At the PBEsol level, a film, in (001) orientation, of barium chloride (~9 Å thick, outermost Cl replaced by F) shows an electron affinity (EA) of 1.24 eV.
According to PBE+D3, zincblende indium phosphide(110) (slab thickness = 12.4 Å) has an electron affinity (EA) of 3.88 eV. Experiment gives the (110) surface of InP (F-43m) an electron affinity of 4.4 eV ((110) face, derived from the photoelectric threshold).
According to PBE+D3, rhombohedral Zn2AsBr(11-20) in R3m (slab thickness = 6.1 Å) has an electron affinity (EA) of 3.80 eV.
At the PBEsol level, the (010) surface of ScCu3In2O6 in C2/m (4.9 Å film) shows an electron affinity (EA) of 3.87 eV.
According to PBEsol, the (010) surface of Li3Ga2AlO6 in C2/m (4.3 Å film) has an electron affinity (EA) of 3.31 eV.
According to PW91, the (110) surface of In2Si2O7 in C2/m (15.4 Å film) has an electron affinity (EA) of 4.74 eV.
According to PBE+D3(BJ), monoclinic ordered In0.25Ga0.5Al0.25P(010) in Cm (slab thickness = 4.0 Å) has an electron affinity (EA) of 3.68 eV.
At the PBEsol level, monoclinic ordered In0.5Ga0.25Al0.25As0.75P0.25(010) in Cm (slab thickness = 10.3 Å) shows an electron affinity (EA) of 4.28 eV.
At the PBE level, rhombohedral AuAgI2(11-20) in R3m (slab thickness = 4.6 Å) shows an electron affinity (EA) of 3.33 eV.
According to SCAN, orthorhombic ordered Si0.5Ge0.5(010) in Ama2 (hydrogen-terminated film, 11.1 Å thick) has an electron affinity (EA) of 3.62 eV.
At the r²SCAN+rVV10 level, an isolated sheet of monoclinic ThTe2I2 in C2/m (3-layer stack) shows an electron affinity (EA) of 4.40 eV.
At the PBE+D3(BJ) level, an isolated sheet of monoclinic ordered W0.5Mo0.5S1.5Se0.5 in Cm (2-layer stack) (remark: doubtful) shows an electron affinity (EA) of 4.55 eV.
According to HSE06@PBE, orthorhombic SnSeS(110) in Imma (slab thickness = 5.3 Å) has an electron affinity (EA) of 4.43 eV.
According to LDA, the (11-20) surface of CuPt-ordered In2SbAs in R3m (8.9 Å film) has an electron affinity (EA) of 4.27 eV.
According to r2SCAN, rhombohedral BiAlO3(11-20) in R3c (slab thickness = 8.1 Å) has an electron affinity (EA) of 2.14 eV.
At the r²SCAN+rVV10 level, tetragonal zircon bismuth vanadate(110) (slab thickness = 5.2 Å) shows an electron affinity (EA) of 4.41 eV.